Computed values

r2SCAN predicts that trigonal Li₄CaC₁₈As (P3m1) has a net magnetic moment of 0.00 μB per atom.
r2SCAN+rVV10 predicts that a (101) slab of tetragonal Zn₂AuInTe₄ (I4̄2m) has a surface energy of 0.42 J/m².
Boltzmann equation in r2SCAN+U predicts that rhombohedral AlCr(BO₃)₂ (R3̄) (temperature: 300) has a mean width of the phonons, as a share of their frequency, at 300 K by the Boltzmann equation in r2SCAN+U of 0.56 % and a share of the lattice thermal conductivity that is tunnelling between modes at 300 K by the Boltzmann equation in r2SCAN+U of 0.81 %.
r2SCAN gives the (001) surface of Si11As4 (C2/m) a work function of 5.16 eV.
r2SCAN+rVV10 with independent particles and HSE06's gap gives orthorhombic Cd₂GeAs₄ (Pnma) a spread of the onset of absorption between polarisations of 0.30 eV, an electronic permittivity by independent particles of 13.22, a limiting solar efficiency of a film 500 nm thick of 19.8 % and an absorption coefficient at 589 nm of 16.46 per μm.
Boltzmann equation in r2SCAN gives marcasite FeTe2 (Pnnm) (temperature: 300) a mean lattice thermal conductivity in r2SCAN at 300 K of 18.41 W/(m K), a lattice thermal conductivity in its worst direction at 300 K by the Boltzmann equation in r2SCAN of 17.49 W/(m K), a ratio of the best direction's lattice thermal conductivity to the worst's at 300 K by the Boltzmann equation in r2SCAN of 1.11, a mean width of the phonons, as a share of their frequency, at 300 K by the Boltzmann equation in r2SCAN of 0.40 % and a share of the lattice thermal conductivity that is tunnelling between modes at 300 K by the Boltzmann equation in r2SCAN of 0.00 %. Experimentally, it has a thermal conductivity of 3.36 W/(m K) (polycrystal, 300 K, measured total).
r2SCAN predicts that orthorhombic Ga₂GeO₅ (Pnnm) has a bulk modulus of 132 GPa.
strained cells' stresses (r2SCAN) predicts that monoclinic Cu₂ZnGeTe₄ (Pc) (temperature: 600, bands: hse06, carriers: holes, doping: 19) has a longitudinal modulus, as AMSET was given it of 89 GPa.
r2SCAN+rVV10 predicts that cubic Ni₂TaAl (Fm3̄m) has a density of 10.41 g/cm³, an energy above competing phases of 12 meV/atom, a cohesive energy of 5.95 eV/atom and a states at Fermi level of 0.51 per eV per atom.
MS2 gives orthorhombic DyTiO₂N (Pna2₁) (remark: 4f levels left out) a calculated band gap of 2.02 eV.
r2SCAN+U predicts that trigonal MnSnSiO₆ (P312) (temperature: 300) has a share of the heat-carrying phonons' scattering that is by four-phonon collisions at 300 K by the Boltzmann equation in r2SCAN+U of 2.3 % and a free path beyond which half of the heat is carried at 300 K by the Boltzmann equation in r2SCAN+U of 117.3 nm.
r2SCAN predicts that a (100) slab of tetragonal Co₃P (P4/nmm) has a work function of 4.47 eV.
Boltzmann equation in the hybrid HSE06 gives orthorhombic Be₃SeS₂ (Cmc2₁) (temperature: 300) a mean lattice thermal conductivity at 300 K by the Boltzmann equation in HSE06 of 52.07 W/(m K), a lattice thermal conductivity in its worst direction at 300 K by the Boltzmann equation in HSE06 of 48.14 W/(m K), a ratio of the best direction's lattice thermal conductivity to the worst's at 300 K by the Boltzmann equation in HSE06 of 1.20, a mean width of the phonons, as a share of their frequency, at 300 K by the Boltzmann equation in HSE06 of 0.30 % and a share of the lattice thermal conductivity that is tunnelling between modes at 300 K by the Boltzmann equation in HSE06 of 0.22 %.
r2SCAN+U predicts that a (100) slab of tetragonal ordered Sr₁.₅Ca₀.₅MnO₄ (P4mm) (remark: may be polar) has a surface energy of 1.30 J/m².
r2SCAN+rVV10 gives orthorhombic In(TeO₃)Br (Pnma) a shear modulus of 27 GPa and a Young's modulus of 68 GPa.
Boltzmann equation in PET-MAD, on a structure that the potential relaxed and DFT didn't predicts that monoclinic CuP₂ (P2₁/c) (temperature: 300) has a share of the lattice thermal conductivity that is tunnelling between modes at 300 K by the Boltzmann equation in a learned potential of 8.00 %, a share of the heat-carrying phonons' scattering that is by four-phonon collisions at 300 K by the Boltzmann equation in a learned potential of 21.0 %, a free path beyond which half of the heat is carried at 300 K by the Boltzmann equation in a learned potential of 32.0 nm, a lattice thermal conductivity along a at 300 K by the Boltzmann equation in a learned potential of 2.76 W/(m K), a lattice thermal conductivity along b at 300 K by the Boltzmann equation in a learned potential of 2.13 W/(m K) and a lattice thermal conductivity along c at 300 K by the Boltzmann equation in a learned potential of 2.63 W/(m K). In experiments on it, the thermal conductivity is 4.66 W/(m K) (single crystal, in the basal plane, 300 K, less the electrons' part, steady-state comparative method).
r2SCAN predicts that triclinic Rb₄Re₂O₉ (P1) has a density of 4.68 g/cm³, an energy above competing phases of 27 meV/atom and a cohesive energy of 4.88 eV/atom.
r2SCAN predicts that CsBa2LaNi8P8 (P4/nmm) has a shear modulus of 38 GPa and a Young's modulus of 98 GPa.
r2SCAN+U gives MgNiO2 (R-3m) (temperature: 300) (remark: without scattering by spins) a lattice thermal conductivity in its best direction at 300 K by the Boltzmann equation in r2SCAN+U of 27.39 W/(m K), a mean lattice thermal conductivity with one isotope of each element at 300 K by the Boltzmann equation in r2SCAN+U of 27.40 W/(m K), a lattice thermal conductivity along a at 300 K by the Boltzmann equation in r2SCAN+U of 27.39 W/(m K), a lattice thermal conductivity along b at 300 K by the Boltzmann equation in r2SCAN+U of 27.39 W/(m K) and a lattice thermal conductivity along c at 300 K by the Boltzmann equation in r2SCAN+U of 22.71 W/(m K).
HSE06 gives PbSn2GeTe4 (Cm) a calculated band gap of 0.51 eV.
the Bethe-Salpeter equation for an X-ray absorption spectrum (on r2SCAN's bands) predicts that monoclinic TaOI₃ (C2/m) (element: O) has a cross-section at the first peak of the O K edge by the Bethe-Salpeter equation of 3.02 Mb.
r2SCAN gives orthorhombic Zr₂MoTc₃ (Cmcm) a net magnetic moment of 0.00 μB per atom.
r2SCAN predicts that Li2Cu3Ag (R-3m) has a formation energy of -0.02 eV per atom.
r2SCAN+rVV10 predicts that rhombohedral K₂Sn₂O₃ (R32) has a shear modulus of 23 GPa and a Young's modulus of 57 GPa.